r²SCAN predicts that MgMnMo₂O₈ [P2] has a volume of 11.0 Å³ per atom.

GGA-PBEsol gives PbLa₂Se₃ [P3̄m1] a volume of 27.9 Å³ per atom.

r²SCAN gives Sr₄Sn₃Si [Pmm2] (keeping the Sr₄Ga₃Si lattice) a mean distance to the nearest neighbour of 3.047 Å and a mean distance from the Sn site to its 2 nearest neighbours of 2.825 Å.

GW (G0W0 from r2SCAN) predicts that ZnSnAsP [I212121] (+3.6% uniaxial strain along [100]) has a calculated band gap of 0.98 eV.

PET-OMat-S (machine-learned potential) predicts that Cs₂LiCoC₆N₆ [Fm3̄m] has a volume of 18.6 Å³ per atom.

PBEsol+SOC predicts that TiCo [Pm3̄m] (under uniaxial strain of -3.6% in the [111] direction) has a density of states within about 0.2 eV of the Fermi level of 1.192 states/eV per atom and a largest orbital moment on one atom, in size of 0.024 μB.

HSE gives BaPbGe₂O₆ [Fm3̄m] (keeping the SrPbGe₂O₆ lattice) a calculated smallest direct gap of 1.942 eV.

r²SCAN predicts that Cr₂Ru [Fd3̄m] has a formation energy of 0.22 eV per atom.

r²SCAN predicts that Cr3C2 [Pnma] (at 3 GPa) has a volume of 8.6 Å³ per atom. As measured, Cr3C2 (Pnma) at ambient pressure has a volume of 8.98 Å³/atom (diffraction).

SOGGA gives hexagonal WO₃ [P6/mmm] a volume of 15.0 Å³ per atom. In experiments on it, the volume is 14.99 Å³/atom (diffraction).

r²SCAN predicts that TiCoIrAl [P4222] has a formation energy of -0.83 eV per atom.

r²SCAN gives In₂Cu₃SnSb₃ [Cm] (under uniaxial strain of +1.5% in the [010] direction) a longest distance from Cu to its first shell of neighbours of 2.998 Å and a mean transverse strain of -0.749 %.